Computed values

TlSe-type TlInSe2 by r²SCAN → length of lattice vector a 8.179 Å, c-axis length 6.906 Å [observed: a = 8.075 Å]
LaCo2Ge2 [I4/mmm, no. 139] by GGA-PBEsol → length of lattice vector a 4.009 Å, c-axis length 10.29 Å [observed: a = 4.11, c = 10.26 Å (powder X-ray diffraction)]
Au4Ag [P-1, no. 2] by GGA-PBEsol → length of lattice vector a 2.882 Å, unit cell dimension b 4.973 Å, c-axis length 6.449 Å, theoretical density 17.59 g/cc, mean nearest-neighbor separation 2.861 Å, average bond length from Au to its 12 closest atoms 2.881 Å
CoNi4Si10 [Immm, no. 71] by GGA-PBE → length of lattice vector a 3.837 Å, unit cell dimension b 5.396 Å, c-axis length 19.19 Å
WMoSSe3 [P3m1, no. 156], nitrogen at the sulfur position, on 1 of 4 sublattice sites by PBE+D3(BJ) → length of lattice vector a 3.235 Å, c-axis length 12.53 Å, mean distance between the dopant and its 3 nearest neighbours 2.004 Å, per-atom volume change ΔV/V_0 -1.206 %
Ga3Al2As5 [R3m, no. 160], phosphorus at the arsenic position (site 1 of 5), on 1 of 20 sublattice sites by GGA-PBEsol → length of lattice vector a 4.001 Å, c-axis length 48.91 Å, mean distance between the dopant and its 4 nearest neighbours 2.392 Å, per-atom volume change ΔV/V_0 -0.572 %
Ga3PAsSb [P3m1, no. 156], silicon at the antimony position, on 1 of 4 sublattice sites by GGA-PBEsol → length of lattice vector a 4.002 Å, c-axis length 9.955 Å, mean distance between the dopant and its 4 nearest neighbours 2.374 Å, per-atom volume change ΔV/V_0 -2.848 %
PbSnSe2 [R-3m, no. 166] by LDA → length of lattice vector a 4.209 Å, c-axis length 20.81 Å